Computed values

Sr4SbPBr2 [No. 119] by HSE06 → calculated electronic band gap 1.89 eV
La<sub>2</sub>PdSi<sub>3</sub> [Pmm2, orthorhombic], +3% biaxial strain in the (001) plane by PBEsol → calculated electronic band gap 0.00 eV
HfZrGe<sub>2</sub>O<sub>8</sub> [I-4m2, tetragonal], +1.5% biaxial strain in the (100) plane by r2SCAN → calculated electronic band gap 4.87 eV
CaPdCuGa [R3m] by r2SCAN → calculated electronic band gap 0.00 eV
KMgBi [P4/nmm, tetragonal], at 8 GPa by RS-DDH → calculated electronic band gap 1.89 eV [experiment: KMgBi (P4/nmm) at ambient pressure: band gap 0.02 eV (single crystal, 5.2 K, scanning tunnelling spectroscopy)]
Zn<sub>2</sub>Cd<sub>4</sub>SeTe<sub>5</sub> [P3m1, trigonal], -1.5% biaxial strain in the (0001) plane by HSE06 → calculated electronic band gap 1.36 eV
γ-germanium(IV) nitride [Fd-3m, cubic] by HSE06 → calculated electronic band gap 3.44 eV
YSc<sub>2</sub>In<sub>3</sub>Te<sub>6</sub> [C2/m, monoclinic] by MN12-SX → calculated electronic band gap 0.63 eV
SrRuIrAs<sub>2</sub> [I-4m2, tetragonal] by r2SCAN → calculated electronic band gap 0.00 eV
ScAlCO [P6<sub>3</sub>mc, hexagonal] by DD-RSH-CAM → calculated electronic band gap 2.44 eV
HfTi<sub>2</sub>SiO<sub>8</sub> [Cmm2, orthorhombic], at 3 GPa by PBEsol0 → calculated electronic band gap 4.13 eV
CsClF<sub>6</sub> [R-3, rhombohedral], +0.8% biaxial strain in the (0001) plane by HSE06 → calculated electronic band gap 4.60 eV
Cd3STe2 [Imm2], -3% biaxial strain in the (001) plane by HSE06 → calculated electronic band gap 1.29 eV
TlLaSTe [R3m, rhombohedral] by r2SCAN → calculated electronic band gap 1.84 eV
BaZrAs2O8 [C2/m], on the lattice of BaTiAs2O8 by HSE06 → calculated electronic band gap 5.85 eV
ScInAl2N4 [C2/m] by B3PW91 → calculated electronic band gap 3.53 eV
β-molybdenum monoboride [Cmcm, orthorhombic], +1.2% biaxial strain in the (100) plane by revTPSS → calculated electronic band gap 0.00 eV [experiment: unstrained MoB (β, Cmcm): band gap 0 eV (metallic, no gap)]
MoRu<sub>2</sub>Zn [Fm-3m, cubic], at 10 GPa by PBEsol → calculated electronic band gap 0.00 eV
ZrTi5N6 [P-3m1] by HSE06 → calculated electronic band gap 0.00 eV
BaSrCdB<sub>2</sub>O<sub>6</sub> [Cm, monoclinic] by HSE06 → calculated electronic band gap 4.77 eV
SnSi<sub>4</sub>C<sub>5</sub> [R3m, rhombohedral] by HISS → calculated electronic band gap 1.64 eV
InAl<sub>2</sub>PAs<sub>2</sub> [P3m1, trigonal], +2% uniaxial strain along [0001] by DD-PBE0 → calculated electronic band gap 1.31 eV
Li<sub>7</sub>TaO<sub>6</sub> [R3, rhombohedral] by QSGW → calculated electronic band gap 8.17 eV
Ni<sub>2</sub>Au [Fd-3m, cubic] by PBEsol+SOC → calculated electronic band gap 0.00 eV